Calculated properties

Within DFT (r2SCAN), Nb6IrAs (space group Pm-3, #200) is found to have an E_form of -0.40 eV per atom. Within r²SCAN+rVV10, Na2OsTaO6 (space group C2/m, #12) is found to have an E_form of -2.19 eV per atom. Within r²SCAN+rVV10, K2PtIr2Te6 (space group R-3, #148) (spin-unpolarized) is found to have an E_form of -0.58 eV per atom. GdSc2UO6 (space group Pmc21, #26) was studied in r²SCAN+U, where its E_form equals -3.73 eV per atom. Within DFT (PBE), Ba(BrO3)2 (space group C2/c, #15) is found to have an E_form of -0.70 eV per atom. In experiments on Ba(BrO3)2 (C2/c), the formation enthalpy is -752.7 kJ/mol (compiled standard thermochemical table). Within r²SCAN+D4, HP-Bi2O3 is found to have an E_form of -1.30 eV per atom. Experimentally, Bi2O3 (P21/c) has a formation enthalpy of -1.19 eV/atom. Within r²SCAN+U, Ti2O3 (space group C2/m) is found to have an E_form of -3.09 eV per atom. As measured, Ti2O3 (R-3c) has a formation enthalpy of -1521 kJ/mol, or -3.153 eV/atom (298 K, Kubaschewski thermochemical tables). Within optB86b-vdW, BiInSe3 (space group R3m, #160) is found to have an E_form of -0.44 eV per atom. Within DFT (r2SCAN), Li5Fe6P6 (space group Cmm2, #35) is found to have an E_form of -0.54 eV per atom. YCuO3 (space group R3m, #160) was studied in DFT (r2SCAN), where its E_form equals -2.18 eV per atom. NdAl2Si2 (space group P-3m1, #164) was studied in DFT (PBE), where its E_form equals -0.39 eV per atom. Within DFT (PBE), KAgO2 (space group Cmcm, #63) is found to have an E_form of -0.70 eV per atom. Within r²SCANh, marcasite LiO2 (space group Pnnm) is found to have an E_form of -0.97 eV per atom. Ca2SBr2 (space group P-3m1, #164) was studied in r²SCAN+rVV10, where its E_form equals -2.37 eV per atom. Within DFT (r2SCAN), Li4PtAs2 (space group Pnnm) is found to have an E_form of -0.60 eV per atom. BaMn2N2 (space group P21/c, #14) was studied in DFT (r2SCAN), where its E_form equals -0.64 eV per atom. LaPd2O6 (space group P-31m, #162) was studied in DFT (r2SCAN), where its E_form equals -1.32 eV per atom. Within DFT (r2SCAN), MoBeB (space group Pnma, #62) is found to have an E_form of -0.40 eV per atom. Within DFT (r2SCAN), Tb2O3 (space group P63/mmc, #194) is found to have an E_form of -3.73 eV per atom. In experiments on Tb2O3 (cubic, Ia-3), the formation enthalpy is -1865.2 kJ/mol (298 K). Within r²SCAN+U, KFeCr2O8 (space group C2/m, #12) is found to have an E_form of -1.80 eV per atom. LaPtCu (space group Pnma, #62) was studied in DFT (r2SCAN), where its E_form equals -0.80 eV per atom. Li4As2O7 (space group C2, #5) was studied in DFT (r2SCAN), where its E_form equals -1.91 eV per atom. ReGeAs (space group P21/m, #11) was studied in DFT (r2SCAN), where its E_form equals -0.04 eV per atom. Within DFT (PBE), LaY2In3 (space group P-3m1, #164) is found to have an E_form of -0.50 eV per atom.